Simulation summary

Crystal & Space group & Case & Functional & Remark & Result & measured \\
\hline
ScRhCuSi2 & I-4m2 & neutral Cu-on-Rh antisite, 25-atom cell & r2SCAN meta-GGA & - & mean outward shift of the defect site's first shell of neighbours 0.017 Å; largest shift of a host atom 0.023 Å & - \\
rhombohedral Ca$_2$Pd$_3$Ga & R$\bar{3}$m & $\mathrm{Ta_{Ca}}$ center, doped with 25% tantalum & DFT-LDA & - & density of states within about 0.4 eV of the Fermi level 0.674 states/eV per atom & - \\
hexagonal Ta$_2$NbN$_3$ & P6$_3$/mmc & neutral $\mathrm{B_{i}}$ center, 48-atom supercell & vdW-DF-cx & - & density of states within about 0.4 eV of the Fermi level 0.303 states/eV per atom & - \\
cinnabar-type mercuric telluride & - & - & B3LYP & doubtful: it relaxed to a cell whose proportions differ from the given one's by over 8% & theoretical widest gap near the Fermi level 2.627 eV; theoretical gap between filled and empty levels 2.627 eV & HgTe (F-43m): band gap 0 eV (a semimetal, at an unstated temperature) \\
hexagonal Ti$_2$AlN (10$\bar{1}$0) & P6$_3$/mmc & film thickness 12.8 Å & DFT-LDA & - & density of states within about 0.2 eV of the Fermi level 0.720 states/eV per atom & - \\
tetragonal Ba$_2$Sr$_2$Se$_3$Te & I4/mmm & - & vdW-DF-C09 & - & elastic constant C44 17.37 GPa; Poisson's ratio (Hill average) 0.253; longitudinal speed of sound in a polycrystal 3.951 km/s; transverse speed of sound in a polycrystal 2.273 km/s; elastic Debye temperature 230.5 K & - \\
ScFe2Al4 & I4/mmm & neutral Sc vacancy, 28-atom cell, from the pure elements & GGA-PBEsol & - & formation energy 0.59 eV & - \\
tetragonal NiIn$_2$Te$_4$ & I$\bar{4}$ & neutral $\mathrm{V_{In}}$ center (site 2 of 2), 35-atom supercell & HSE06 hybrid DFT & - & density of states within about 0.4 eV of the Fermi level 0.405 states/eV per atom & - \\
orthorhombic copper germanium selenide (010) & - & film thickness 5.8 Å & r2SCAN meta-GGA & - & surface energy 0.35 J/m² & - \\
LiScNiSi & F-43m & neutral Li-on-Si antisite, 32-atom cell, from the pure elements & BLYP & doubtful: it includes the strain energy of another functional's geometry & formation energy 2.72 eV & - \\
tetragonal WMo$_2$Cr (110) & P4/mmm & film thickness 8.7 Å & r2SCAN meta-GGA & - & mean distance to the nearest neighbour 2.565 Å; distance between the film's outermost nuclei 6.485 Å; shortest distance between two atoms 2.453 Å & - \\
tetragonal Au$_5$Ag$_4$Ge (101) & P4/mmm & film thickness 11.4 Å & r²SCAN+SOC & - & density of states within about 0.2 eV of the Fermi level 0.314 states/eV per atom & - \\